[GGA-PBEsol] Cu2HgSiS4 in Pc: volume = 18.8 Å³ per atom
[PET-OMAD-S (machine-learned potential)] Ca2MgNP in P4/mmm: volume = 18.3 Å³ per atom
[r²SCAN] Ge2Si5C in Amm2: volume = 18.2 Å³ per atom
[PET-OMAD-S (machine-learned potential)] InB4P4Sb in I-4: volume = 14.8 Å³ per atom
[SevenNet-0 (machine-learned potential)] Al5P3O3 in Pmm2: volume = 18.3 Å³ per atom
[HSE06] β-tungsten monoboride in Cmcm, under uniaxial strain of -0.5% in the [001] direction: volume = 10.3 Å³ per atom; vs measured: unstrained WB (I41/amd): volume 10.27 Å³/atom (diffraction)
[r2SCAN+rVV10] Ti4Mo3Ir in Pmmm: volume = 15.3 Å³ per atom
[GGA-PBEsol] LaCuSi in I-4m2: volume = 20.7 Å³ per atom; vs measured: LaCuSi (P63/mmc): volume 21.41 Å³/atom (diffraction)
[GGA-PBEsol] SrZrN2 in R-3m: volume = 14.3 Å³ per atom
[rVV10] In2GaF5 in I4mm, under uniaxial strain of -1% in the [110] direction: volume = 19.9 Å³ per atom
[r²SCAN] BiSbOSe2 in Cmc21: volume = 24.2 Å³ per atom
[r²SCAN] Al6NP5 in Pmm2: volume = 18.5 Å³ per atom
[HSE06] CdZn2S2Se in C222, +1.5% biaxial strain in the (001) plane: volume = 20.8 Å³ per atom
[rev-vdW-DF2] CdI2-type silicon disulfide in P-3m1, under uniaxial strain of -0.5% in the [11-20] direction: volume = 18.1 Å³ per atom; vs measured: unstrained SiS2 (I-42d): volume 21.34 Å³/atom (diffraction)
[GGA-PBEsol] Ca2Si3GeO10 in P-1: volume = 10.4 Å³ per atom
[Stillinger-Weber (force field)] wurtzite GaN in P63mc: volume = 11.5 Å³ per atom; vs measured: volume 11.52 Å³/atom (diffraction)
[r2SCAN+D3(BJ)] Cd2OTe in I-42d: volume = 23.4 Å³ per atom
[r2SCAN+D3(BJ)] BiSbSeTe2 in P2/m: volume = 32.0 Å³ per atom
[PET-OMat-S (machine-learned potential)] W2Ru3Pt3 in P-6m2: volume = 14.8 Å³ per atom
[r²SCAN] Ba2Nb2O7 in C2/m, +3% uniaxial strain along [010]: volume = 20.5 Å³ per atom
[EAM (force field)] Mo3Ag in Pm-3n: volume = 16.6 Å³ per atom
[AM05] InAl4SbAs4 in Imm2, biaxial ε∥ = +1%, (001) plane: volume = 25.5 Å³ per atom
[r²SCAN] C15 NbCr2, biaxial ε∥ = +0.5%, (001) plane: volume = 13.8 Å³ per atom; vs measured: unstrained NbCr2 (Fd-3m): volume 14.13 Å³/atom (diffraction)
[LDA] MoSeTe in P63mc: volume = 21.7 Å³ per atom